First-principles data

[vdW-DF-cx] wurtzite CdS (space group P6₃mc, #186), applied [0001]–[11̄00] shear of +2.25% (remark: without LO-TO splitting): top zone-centre optical mode = 296 cm⁻¹ [experimental value: CdS (F-43m): highest zone-centre phonon = 246 cm⁻¹ (film, 4.1 nm, 100 K, in situ resonant Raman)]
[PET-MAD-S 1.6 (machine-learned potential)] K5NCl2 (space group R-3m) (remark: without LO-TO splitting): top zone-centre optical mode = 307 cm⁻¹
[DFT (PBEsol)] Fe₃Al₂Pb (space group P3̄m1, #164): magnetic moment per atom = 0.2 μ_B/atom
[HSE06 hybrid DFT] Rb3K3TeS2Se3 (space group R3), +1.5% uniaxial strain along [1-100]: mean transverse normal strain = -0.461 %
[DFT-LDA] Ti4CuInN2 (space group P-6m2): mean density of states in a window of roughly ±0.2 eV centred on E_F = 0.644 states/eV per atom
[DFT-LDA] MgLaPd₂Ge (space group I4̄m2, #119): atomic volume = 19 Å^3/atom
[B3PW91] Sr2CdO3 (space group I4/mmm), at 16 GPa: computed direct band gap = 4.092 eV
[WC] Mg₂AgZn₂Hg (space group C2/m, #12) (remark: without LO-TO splitting): top zone-centre optical mode = 304 cm⁻¹